Compound & Symmetry & System & expt. & Method & Remark & Result \\
\hline
CFN & Imm2, no. 44 & - & - & rVV10 & - & formation energy per atom -0.1 eV atom⁻¹ \\
TiRuNiSi₃ & R3m, no. 160 & keeping the WRuNiSi₃ lattice & - & LDA & - & electronic DOS in a window of about ±0.2 eV centered on the Fermi energy 0.484 states/eV per atom \\
Y2Ag2In3 & C2/m & - & - & HSE & - & electronic DOS in a window of about ±0.2 eV centered on the Fermi energy 0.346 states/eV per atom \\
NbRuCo & P63/mmc & - & - & HSE & - & C33 473.1 GPa; C44 98.68 GPa; Poisson's ratio from the Hill-averaged bulk and shear moduli 0.301; speed of sound (longitudinal, polycrystalline) 6.559 km/s; transverse acoustic velocity vT in polycrystalline form 3.502 km/s; Debye characteristic temperature from elastic data 490.5 K \\
PbBi₃O₇ & C222₁, no. 20 & - & - & GGA-PBEsol & - & formation energy per atom -1.1 eV atom⁻¹ \\
In₂Cu₂Hf₂Se₅S & Pm, no. 6 & +1.5% [100] uniaxial strain & - & r²SCAN & - & volume per atom 24 A^3/atom \\
NiCu₃O₆ & Cmmm, no. 65 & - & - & r2SCAN+rVV10 & - & net magnetic moment μ 0.4 Bohr magnetons per atom \\
Ag₄Al₃ & I4mm, no. 107 & - & - & mBEEF & doubtful & electronic DOS in a window of about ±0.2 eV centered on the Fermi energy 0.380 states/eV per atom \\
Hf & Im3̄m, no. 229 & - & Hf (P63/mmc): volume 22.38 Å³/atom (diffraction) & r2SCAN+SOC & - & volume per atom 22 A^3/atom \\
Hf₃In₂ & R3̄m, no. 166 & 1 GPa & - & GGA-PBEsol & - & volume per atom 21 A^3/atom \\
Cd₄ZnSTeSe₃ & C2, no. 5 & +0.8% [010] uniaxial strain & - & GGA-PBEsol & - & calculated E_gap 0.5 eV \\
BaCoC₂O₆ & R3̄m, no. 166 & NSP calculation & - & r²SCAN & - & volume per atom 12 A^3/atom \\
CsNbS₂ & P6̄m2, no. 187 & - & - & GGA-PBEsol & - & C44 40.52 GPa; Poisson's ratio from the Hill-averaged bulk and shear moduli 0.241; speed of sound (longitudinal, polycrystalline) 4.998 km/s; transverse acoustic velocity vT in polycrystalline form 2.921 km/s; Debye characteristic temperature from elastic data 346.1 K \\
SrIn2SnO6 & R-3 & +1% biaxial strain in the (0001) plane & - & HSE & - & electron effective mass m* 0.34 m_e \\
ZnSnBi2 & I-42d & - & - & HSE & - & calculated E_gap 0.0 eV \\
CaZn₇O₈ & P3m1, no. 156 & - & - & vdW-DF-cx & - & hole effective mass (harmonic mean over directions) 0.639 m_e \\
fcc Ar & Fm-3m & - & - & rVV10 & - & volume per atom 34 A^3/atom \\
Ca5Bi2O2 & P4/mmm & - & - & r²SCAN & - & electron effective mass m* 0.22 m_e \\
Co₅Ni₃Pt₂ & Amm2, no. 38 & under +4.5% shear between [010] and [001] & - & GGA-PBEsol & - & electronic DOS in a window of about ±0.2 eV centered on the Fermi energy 1.027 states/eV per atom; spin polarisation in the vicinity of the Fermi level -67.78 %; largest single-site spin moment (m_max) 1.813 μ_B; energy relative to the unstrained structure 8.033 meV/atom; shear stress 4.935 GPa \\
AgScS₂O₈ & C2/m, no. 12 & - & - & r2SCAN0 & - & strong-absorption onset (α = 10 μm⁻¹) 7.537 eV; reflectance R at λ = 589 nm 5.326 %; refractive index at 589 nm 1.600; extinction coefficient k at 589 nm 0.000; refractive index at 193 nm 1.786; extinction coefficient k at 193 nm 0.004 \\
Ru₃Ni & P4/mmm, no. 123 & - & - & PET-OMat-S (machine-learned potential) & - & volume per atom 13 A^3/atom \\
ScAl₄N₅ & Imm2, no. 44 & - & - & GGA-PBEsol & - & volume per atom 11 A^3/atom \\
CdZn₃S₃Se & Cm, no. 8 & keeping the MgZn₃S₃Se lattice & - & PET-OMAD-S+D3(BJ) (machine-learned potential) & - & GH 25.08 GPa; Young's modulus E in the Hill approximation 68.21 GPa; Poisson's ratio from the Hill-averaged bulk and shear moduli 0.360; speed of sound (longitudinal, polycrystalline) 4.796 km/s; transverse acoustic velocity vT in polycrystalline form 2.246 km/s; Debye characteristic temperature from elastic data 276.4 K \\
Cu₃AsS₃Se & Cm, no. 8 & -2.25% (010) biaxial strain, out-of-plane dimension fixed & - & r²SCAN & - & calculated E_gap 0.0 eV \\
TiTa2Mo6 & P-31m & - & - & r²SCAN & - & volume per atom 16 A^3/atom \\
Mo₂NbW₅ & Cmmm, no. 65 & - & - & r²SCAN & - & density 15.55 g/cm3; avg. NN distance rNN 2.744 Å; unit cell dimension a 6.354 Å; cell length b 12.73 Å; unit cell dimension c 6.356 Å; average distance from the Mo site to its 8 nearest neighbors 2.749 Å \\
CuSbAs₂ & I4̄2d, no. 122 & - & - & SevenNet-0 (machine-learned potential) & without LO-TO splitting & highest phonon wavenumber at q = 0 (without LO–TO splitting) 201 cm^-1 \\
TiAuAg & I4mm, no. 107 & keeping the ScAuAg lattice & - & HSE & - & calculated E_gap 0.0 eV \\
Y₁₂AlSn₃ & P4/mmm, no. 123 & under +3.38% shear between [110] and [001] & - & HSE & - & electronic DOS in a window of about ±0.4 eV centered on the Fermi energy 1.052 states/eV per atom \\
Rb2O & Fm-3m & on the lattice of K2O & - & HSE & - & B0 55 GPa \\
rock salt YSe & Fm3̄m, no. 225 & 4.5 GPa & - & WC & without LO-TO splitting & highest phonon wavenumber at q = 0 (without LO–TO splitting) 232 cm^-1 \\
GaCl₃ & P2₁/c, no. 14 & 8 GPa & - & DD-r2SCANH & - & calculated E_gap 5.5 eV \\